DFT results

Crystal; Symmetry; System; Functional; Remark; Result; experimental value
Na2CdSnCl6; No. 146; neutral sodium vacancy (site 2 of 2), 40 atoms per supercell; LDA; -; "calculated widest gap near the Fermi level 2.360 eV; calculated gap between filled and empty levels 0.000 eV"; -
CaMn2I6; P-31m; -; HSE06; -; "calculated widest gap near the Fermi level 3.671 eV; calculated gap between filled and empty levels 3.671 eV; largest spin moment on one atom 4.557 μB"; -
3R-AgInO2; -; scandium substituting for indium, substituted fraction x = 1/7; GW (G₀W₀@r2SCAN); -; "calculated widest gap near the Fermi level 2.058 eV; calculated gap between filled and empty levels 2.058 eV"; undoped AgInO2 (R-3m): band gap = 2.0 eV
SnSi7; Pmm2; Al substituting for Si (site 4 of 7), 1 in 28; HSE06; -; "calculated widest gap near the Fermi level 0.214 eV; calculated gap between filled and empty levels 0.000 eV"; -
RbLiCdS2; No. 119; -; HSE12; -; "calculated widest gap near the Fermi level 3.375 eV; calculated gap between filled and empty levels 3.375 eV"; -
1T-SnSe2; -; scandium substituting for tin, substituted fraction x = 1/9; HSE06+D3(BJ); -; "calculated widest gap near the Fermi level 0.915 eV; calculated gap between filled and empty levels 0.000 eV"; undoped SnSe2 (1T layered hexagonal (trigonal), P-3m1): band gap = 1.0 eV (optical absorption)
Sc2InAl3N6; No. 164; germanium substituting for aluminum (site 2 of 2), substituted fraction x = 1/12; HSE06; -; "calculated widest gap near the Fermi level 2.072 eV; calculated gap between filled and empty levels 0.000 eV"; -
Cu2ZnSnSSe3; No. 1; indium substituting for tin, substituted fraction x = 1/4; HSE06; doubtful; calculated widest gap near the Fermi level 0.883 eV; Cu2ZnSn(S0.25Se0.75)4 (alloy, kesterite, I-4): optical gap = 1.1 eV (film, solar cell absorber, S/(S+Se) ratio by EDS, external quantum efficiency)